Simulation summary

DFT (LDA) run on InAlRh2O8 (P-1) (remark: doubtful: it includes the strain energy of another functional's geometry) finished: formation energy = -1.6 eV/atom
N12 run on NiTe2O6F2 (P-3) (remark: doubtful: it includes the strain energy of another functional's geometry) finished: formation energy = -0.9 eV/atom
DFT-PBEsol run on NaKRbAs (P6_3mc) finished: formation energy = -0.3 eV/atom
DFT-HSE06 run on Sn2ZrPbO6 (P4mm) (remark: doubtful: it includes the strain energy of another functional's geometry) finished: formation energy = -1.9 eV/atom
SevenNet-0 (machine-learned potential) run on MgPb2Sn2Te5 (R3m) finished: formation energy = -0.5 eV/atom
DFT (LDA) run on Mo2SSe3 (P3m1) finished: formation energy = -0.8 eV/atom
MACE-MPA-0 (machine-learned potential) run on AgNiY (Pmma) finished: formation energy = -0.3 eV/atom
DFT-PBEsol run on Zn3Li4 (P6/mmm) finished: formation energy = -0.1 eV/atom
DFT-r2SCAN run on Mg4Nb2O9 (P63/m) finished: formation energy = -3.0 eV/atom; vs expt.: Mg4Nb2O9 (P-3c1): formation enthalpy = -4424 kJ/mol (powder, DSC heat of reaction of MgO with Nb2O5)
DFT-r2SCAN run on CsAsF4 (C2) finished: formation energy = -2.6 eV/atom
TPSS run on BeCuGaTe3 (Cc) (remark: doubtful: it includes the strain energy of another functional's geometry) finished: formation energy = -0.2 eV/atom
DFT-r2SCAN run on AlGa6N2Sb5 (Cm) finished: formation energy = -0.1 eV/atom
DFT-r2SCAN run on CuCoSrGe2 (I-4m2) finished: formation energy = -0.4 eV/atom
DFT-r2SCAN run on Ag3FrS2 (P-3m1) finished: formation energy = -0.5 eV/atom
DFT-PBEsol run on Au2Yb (P6/mmm) finished: formation energy = -0.8 eV/atom
DFT-r2SCAN run on LiSeAsS (Cm) finished: formation energy = -0.7 eV/atom